Within DFT (r2SCAN), TiTa2O6 (space group P42/mnm) is found to have a largest atom-resolved magnetic moment of 0.90 Bohr magnetons, a μ_0M_s of 0.00 T and an E(lowest non-FM order) − E(FM) of -30 meV per magnetic atom.
uranium silicide (USi) (space group Pnma, #62) was studied in DFT (PBE), where its largest atom-resolved magnetic moment equals 1.66 Bohr magnetons, its μ_0M_s equals 0.00 T, its magnitude of the spin polarisation of the Fermi-level density of states equals 0.0 % and its E(lowest non-FM order) − E(FM) equals -15 meV per magnetic atom.
Within DFT (r2SCAN), europium iron arsenide (EuFe2As2) (space group I4/mmm, #139) is found to have a largest atom-resolved magnetic moment of 6.83 Bohr magnetons, a μ_0M_s of 0.00 T, a magnitude of the spin polarisation of the Fermi-level density of states of 0.0 % and an E(lowest non-FM order) − E(FM) of -59 meV per magnetic atom. As measured, it has an ordered moment of 6.8 μB (for Eu, in the orthorhombic phase that it takes on cooling). As measured, EuFe2As2 (Fmmm) has a saturation moment per atom of 1.4 μB (in a saturating field, along c, 2 K, SQUID magnetometry).
zinc iron vanadium oxide (ZnFeVO4) (space group Imma, #74) was studied in r2SCAN+U, where its largest atom-resolved magnetic moment equals 3.98 Bohr magnetons, its μ_0M_s equals 0.47 T and its E(lowest non-FM order) − E(FM) equals -67 meV per magnetic atom.
Within DFT (r2SCAN), CoGaS2Cl (space group C222) is found to have a largest atom-resolved magnetic moment of 2.39 Bohr magnetons, a μ_0M_s of 0.00 T and an E(lowest non-FM order) − E(FM) of -35 meV per magnetic atom.
MgMn2Ni4Sn intermetallic (space group P4/mmm, #123) was studied in DFT (r2SCAN), where its largest atom-resolved magnetic moment equals 3.85 Bohr magnetons, its μ_0M_s equals 1.08 T, its magnitude of the spin polarisation of the Fermi-level density of states equals 45 % and its E(lowest non-FM order) − E(FM) equals 42 meV per magnetic atom.
Within DFT (r2SCAN), manganese cobalt phosphide (MnCo2P) (space group I-4, #82) is found to have a largest atom-resolved magnetic moment of 3.43 Bohr magnetons, a μ_0M_s of 1.35 T, a magnitude of the spin polarisation of the Fermi-level density of states of 26 % and an E(lowest non-FM order) − E(FM) of 30 meV per magnetic atom.
lanthanum gadolinium oxide (La3GdO6) (space group P-3m1, #164) was studied in DFT (r2SCAN), where its largest atom-resolved magnetic moment equals 6.85 Bohr magnetons, its μ_0M_s equals 0.00 T and its E(lowest non-FM order) − E(FM) equals 0.0 meV per magnetic atom.
Within DFT (r2SCAN), magnesium chromium molybdenum oxide (Mg2Cr3MoO8) (space group R-3m, #166) is found to have a largest atom-resolved magnetic moment of 2.40 Bohr magnetons, a μ_0M_s of 0.47 T and an E(lowest non-FM order) − E(FM) of -116.7 meV per magnetic atom.
Fe1 Mo1 O5 P1 (space group Pnma, #62) was studied in r2SCAN+U, where its largest atom-resolved magnetic moment equals 3.39 Bohr magnetons, its μ_0M_s equals 0.12 T and its E(lowest non-FM order) − E(FM) equals -50 meV per magnetic atom.
vanadium manganese arsenide (VMnAs) (space group Amm2, #38) was studied in DFT (r2SCAN), where its largest atom-resolved magnetic moment equals 3.22 Bohr magnetons, its μ_0M_s equals 0.06 T and its magnitude of the spin polarisation of the Fermi-level density of states equals 9 %.
chromium hydride (CrH2) (space group Pnma, #62) was studied in DFT (r2SCAN), where its largest atom-resolved magnetic moment equals 2.51 Bohr magnetons, its μ_0M_s equals 0.00 T, its magnitude of the spin polarisation of the Fermi-level density of states equals 0.0 % and its E(lowest non-FM order) − E(FM) equals -454 meV per magnetic atom.